Computed values

Compound & Space group & System & Method & Result & experiment \\
\hline
Ga2In2PAs2Sb & Pmm2, no. 25 & -1.6% [001] uniaxial strain & PET-OMat-S (machine-learned potential) & E_strained − E_unstrained 1.123 meV/atom; tension-positive uniaxial stress -0.805 GPa & - \\
GaPt2La2As & Imm2, no. 44 & - & SevenNet-0 (machine-learned potential) & G_VRH 16.28 GPa; Young's modulus (Voigt–Reuss–Hill average) 46.17 GPa & - \\
GeHfCSn & R3m, no. 160 & external pressure of 2 GPa & DFT (PBEsol) & unit cell dimension a 3.648 angstrom; unit cell dimension c 20.88 angstrom; theoretical density 7.903 g/cc; average nearest-neighbor distance 2.284 angstrom; d_min(Hf–first shell) 2.180 angstrom; maximum first-shell Hf–neighbour separation r_max 2.180 angstrom & - \\
CdHgPtGd & F-43m, no. 216 & - & SevenNet-l3i5 (machine-learned potential) & E_f -0.56 eV atom⁻¹ & - \\
Ni4CoSi10 & R-3m, no. 166 & +1% [0001] uniaxial strain & DFT-LDA & cell volume per atom 12.6 Å3/atom & - \\
Co & Fm-3m & - & EAM (force field) & compression modulus 176 GPa & bulk modulus = 182 GPa (300 K) \\
NbTaAg2O6 & R3, no. 146 & - & DFT (PBE) & computed band gap 2.02 eV & - \\
GaAl2In3Sb3As3 & Cm, no. 8 & - & PET-MAD-S 1.6 (machine-learned potential) & G_VRH 25.51 GPa; Young's modulus (Voigt–Reuss–Hill average) 65.68 GPa; Poisson's ratio (Voigt–Reuss–Hill average) 0.287; Vickers hardness (empirical model) 3.853 GPa; longitudinal wave speed c_L in a polycrystal 4.090 km/s; isotropic aggregate V_S 2.235 km/s & - \\